First-principles data

With GGA-PBE, we obtain for N3 Nb1 Zr2 in Immm, No. 71 a theoretical density of 7.527 g/cc, a mean nearest-neighbor separation of 2.255 Å, a lattice parameter a of 3.209 Å, a b lattice parameter of 4.528 Å, a unit cell dimension c of 9.638 Å and a mean Zr-site bond distance (CN = 6) of 2.266 Å. Calculations on Co3Pd3In2Sn2 in Pmm2 with GGA-PBEsol yield a theoretical density of 9.491 g/cc, a mean nearest-neighbor separation of 2.541 Å, a lattice parameter a of 4.268 Å, a b lattice parameter of 5.272 Å, a unit cell dimension c of 7.490 Å and a mean Sn-site bond distance (CN = 9) of 2.699 Å. Calculations on H1 Na1 O1 in Pbcm, No. 57 with GGA-PBE yield a theoretical density of 2.195 g/cc, a mean nearest-neighbor separation of 1.439 Å, a lattice parameter a of 3.199 Å, a b lattice parameter of 6.041 Å, a unit cell dimension c of 6.262 Å and a smallest separation between any sodium atom and another atom of 2.365 Å. Experimentally, H1 Na1 O1 (Cmcm) has a density of 2.03 g/cm³. Calculations on ordered Mg0.5Zn0.5 in R-3m, No. 166 with GGA-PBE yield a theoretical density of 3.958 g/cc, a mean nearest-neighbor separation of 2.883 Å, a lattice parameter a of 3.100 Å, a unit cell dimension c of 13.57 Å and a smallest separation between any zinc atom and another atom of 2.883 Å. With GGA-PBE, we obtain for Fe2 Mg1 O4 in I41/amd, No. 141 a theoretical density of 4.321 g/cc, a mean nearest-neighbor separation of 2.005 Å, a lattice parameter a of 5.962 Å, a unit cell dimension c of 8.649 Å and a mean Fe-site bond distance (CN = 4) of 2.023 Å. Experimentally, Fe2 Mg1 O4 (spinel, Fd-3m) has a density of 4.52 g/cm³ (X-ray density). Calculations on Mg2 Mn3 O8 in C2/m, No. 12 with GGA-PBEsol yield a theoretical density of 4.356 g/cc, a mean nearest-neighbor separation of 1.898 Å, a lattice parameter a of 10.12 Å, a b lattice parameter of 5.673 Å, a unit cell dimension c of 4.799 Å and a cell angle beta (conventional cell) of 109.2 °. Calculations on Cd1 Cl2 in Pbcn, No. 60 with r²SCAN yield a theoretical density of 4.114 g/cc, a mean nearest-neighbor separation of 2.622 Å, a lattice parameter a of 6.008 Å, a b lattice parameter of 7.452 Å, a unit cell dimension c of 6.611 Å and a smallest separation between any cadmium atom and another atom of 2.622 Å. Experimentally, Cd1 Cl2 (hexagonal, R-3m) has a density of 4.047 g/cm³ (298 K). With GGA-PBEsol, we obtain for As2 Cl2 Na3 P1 in Fmm2, No. 42 a theoretical density of 2.827 g/cc, a mean nearest-neighbor separation of 2.520 Å, a lattice parameter a of 9.179 Å, a b lattice parameter of 12.93 Å, a unit cell dimension c of 6.348 Å and a mean Cl-site bond distance (CN = 5) of 2.816 Å. With PBE+D3(BJ), we obtain for Re1 Se3 Te1 W1 in Imm2, No. 44 a theoretical density of 9.630 g/cc, a mean nearest-neighbor separation of 2.556 Å, a lattice parameter a of 3.385 Å, a b lattice parameter of 25.61 Å, a unit cell dimension c of 5.843 Å and a mean Re-site bond distance (CN = 6) of 2.517 Å. Calculations on body-centered cubic Ni with GGA-PBE yield a theoretical density of 8.867 g/cc, a mean nearest-neighbor separation of 2.426 Å, a lattice parameter a of 2.801 Å and a mean Ni-site bond distance (CN = 8) of 2.426 Å. As measured, Ni (Fm-3m) has a density of 8906 kg/m³, or 8.906 g/cm³ (293 K). As measured, Ni (Im-3m) has a = 2.82 Å (film, 3.5 nm, grazing-angle XRD). With GGA-PBE, we obtain for YN in P63/mmc (started as wurtzite) a theoretical density of 4.952 g/cc, a mean nearest-neighbor separation of 2.325 Å, a lattice parameter a of 4.026 Å, a unit cell dimension c of 4.916 Å and a smallest separation between any yttrium atom and another atom of 2.325 Å. When YN (Fm-3m) is measured, the density is 5.89 g/cm³ (X-ray density). Calculations on Nb3 O8 V1 in C2/m, No. 12 with GGA-PBEsol yield a theoretical density of 5.621 g/cc, a mean nearest-neighbor separation of 2.000 Å, a lattice parameter a of 9.588 Å, a b lattice parameter of 5.885 Å, a unit cell dimension c of 4.793 Å and a cell angle beta (conventional cell) of 90.62 °. With GGA-PBEsol, we obtain for BaNi2As2O8 in R-3 a theoretical density of 5.348 g/cc, a mean nearest-neighbor separation of 1.858 Å, a lattice parameter a of 4.934 Å, a unit cell dimension c of 23.53 Å and a mean As-site bond distance (CN = 4) of 1.729 Å. In the lab, it shows a = 4.945, c = 23.61 Å (diffraction). With GGA-PBEsol, we obtain for Ir6 Ni1 Pt1 in P-6m2, No. 187 a theoretical density of 21.04 g/cc, a mean nearest-neighbor separation of 2.675 Å, a lattice parameter a of 5.411 Å, a unit cell dimension c of 4.380 Å and a mean Ir-site bond distance (CN = 12) of 2.699 Å. With GGA-PBEsol, we obtain for CO2 in P213 a theoretical density of 2.144 g/cc, a mean nearest-neighbor separation of 1.254 Å, a lattice parameter a of 6.484 Å and a mean C-site bond distance (CN = 4) of 1.520 Å. In the lab, CO2 (dry ice, Pa-3) shows a density of 1560 kg/m³. Calculations on As1 La1 in F-43m, No. 216 with GGA-PBE yield a theoretical density of 4.502 g/cc, a mean nearest-neighbor separation of 2.948 Å, a lattice parameter a of 6.808 Å and a smallest separation between any lanthanum atom and another atom of 2.948 Å.